Computed values

| Crystal | Space group | Case | Theory | Result | measured |
|---|---|---|---|---|---|
| chloromagnesite (magnesium chloride) | - | nanosheet, layer count 2 | r2SCAN+D3(BJ) | calculated VBM–CBM gap 6.89 eV | bulk MgCl2 (R-3m): band gap 9.2 eV |
| InGaN2 | P-4m2 | - | AM05 | calculated VBM–CBM gap 0.28 eV | In0.5Ga0.5N (alloy, wurtzite, P63mc): band gap 1.75 eV (film, 295 K, optical absorption) |
| RbZrFeAs2 | I-4m2 | - | DFT-PBEsol | atomic volume 25.3 Å^3/atom | - |
| rhombohedral AlBNAs(11-20) | R3m, No. 160 | 8.1 Å thick film | HSE06@PBE | EA 3.85 eV | - |
| cubic Rh₄CdZnO₈ | F-43m, No. 216 | - | SevenNet-l3i5 (machine-learned potential) | E_f -0.85 eV per atom | - |
| rhombohedral Sn₃Si₅ | R3m, No. 160 | Sb-on-Sn substitution (site 1 of 3), 8.33% Sb-doped, under +1.6% (0001) epitaxial strain | DFT (LDA) | density of states within about 0.4 eV of the Fermi energy 0.125 states/eV per atom | - |
| stishovite (SiO2) | P42/mnm | (001) surface, 5.3 Å film | DFT-PBE | EA 3.48 eV | SiO2 (phase not stated): electron affinity 0.9 eV |
| CdZn2SSe2 | Cm | (010) surface, 6.1 Å film | HSE06@PBE | EA 3.71 eV | - |